Volume, by material and method

### NaCl-type ThGe
| source | value | notes |
|---|---|---|
| r2SCANh | 28.21 Å³/atom | calculated |
| DFT-PBEsol | 27.17 Å³/atom | calculated |
| r2SCAN+rVV10 | 27.97 Å³/atom | calculated |
| DFT-r2SCAN | 28.27 Å³/atom | calculated |
| DFT-PBE | 28.15 Å³/atom | calculated |
| expt. | 27.63 Å³/atom | diffraction |
| expt. | 27.45 Å³/atom | diffraction |
| expt. | 27.72 Å³/atom | diffraction |

### C11H10N2O (Cc)
| source | value | notes |
|---|---|---|
| r2SCAN+rVV10 | 8.64 Å³/atom | calculated |
| expt. | 9.09 Å³/atom | 273 K, diffraction |

### CuC10N4H4S4Cl2 (P-1)
| source | value | notes |
|---|---|---|
| r2SCAN+rVV10 | 13.31 Å³/atom | calculated |
| expt. | 13.74 Å³/atom | 298 K, diffraction |

### C8H7BrO2Ru (P-1)
| source | value | notes |
|---|---|---|
| r2SCAN+rVV10 | 11.64 Å³/atom | calculated |
| rVV10 | 11.82 Å³/atom | calculated |
| vdW-DF2 | 12.53 Å³/atom | calculated |
| PET-MAD-S 1.6+D3(BJ) (machine-learned potential) | 11.8 Å³/atom | calculated |
| r2SCAN+D3(BJ) | 11.85 Å³/atom | calculated |
| HSE06+D3(BJ) | 12.08 Å³/atom | calculated |
| expt. | 12.71 Å³/atom | 298 K, diffraction |

### anti-CdI2-type Ag2F
| source | value | notes |
|---|---|---|
| DFT-PBEsol | 14.34 Å³/atom | calculated |
| DFT (LDA) | 13.7 Å³/atom | calculated |
| DFT-HSE06 | 15.35 Å³/atom | calculated |
| BLYP | 16.37 Å³/atom | calculated |
| r2SCAN+D4 | 14.61 Å³/atom | calculated |
| RPBE | 16.63 Å³/atom | calculated |
| PET-MAD-S 1.6 (machine-learned potential) | 14.84 Å³/atom | calculated |
| DFT-r2SCAN | 14.82 Å³/atom | calculated |
| expt. | 14.56 Å³/atom | diffraction |

### C16H14CdN6S4 (P-1)
| source | value | notes |
|---|---|---|
| r2SCAN+rVV10 | 12.27 Å³/atom | calculated |
| expt. | 12.82 Å³/atom | 293 K, diffraction |

### Cs2KU2Si4O14 (Cmmm)
| source | value | notes |
|---|---|---|
| DFT-r2SCAN | 16.49 Å³/atom | calculated |
| expt. | 16.42 Å³/atom | 296 K, diffraction |

### Eu2Ge (Pnma)
| source | value | notes |
|---|---|---|
| DFT-PBE | 29.86 Å³/atom | calculated |
| DFT-r2SCAN | 29.59 Å³/atom | calculated |
| expt. | 31.35 Å³/atom | diffraction |